r2SCAN run on CsGaOBr2 in Pbcm finished: cell volume per atom = 29.6 Å3/atom
r2SCAN run on triclinic LiNbSi2O7·3H2O in No. 1 finished: cell volume per atom = 9.5 Å3/atom
r2SCAN+rVV10 run on orthorhombic RhSCl in No. 59 finished: cell volume per atom = 19.7 Å3/atom
r2SCAN run on tetragonal LiSr2CuH6 in No. 123 finished: cell volume per atom = 10.8 Å3/atom
r2SCAN+rVV10 run on monoclinic Li6Mg5In4Cl20 in No. 12, spin-unpolarized finished: cell volume per atom = 21.7 Å3/atom
HSE06 run on monoclinic YInSb2O8 in No. 13 finished: cell volume per atom = 12.3 Å3/atom
r2SCAN run on monoclinic Ba3LuSb2O9 in No. 12 finished: cell volume per atom = 14.8 Å3/atom
r2SCAN run on tetragonal Li2Mg2Hg5Cd in No. 123 finished: cell volume per atom = 19.9 Å3/atom
PBEsol run on hexagonal BaGaSn in No. 194 finished: cell volume per atom = 30.6 Å3/atom
r2SCAN run on rhombohedral RhPb7 in No. 148 finished: cell volume per atom = 29.1 Å3/atom
r2SCAN+rVV10 run on orthorhombic K2NaInAs2 in No. 72 finished: cell volume per atom = 28.7 Å3/atom; vs expt.: volume 29.26 Å³/atom (diffraction)
HSE06 run on tetragonal LuScN2 in No. 123 finished: cell volume per atom = 12.4 Å3/atom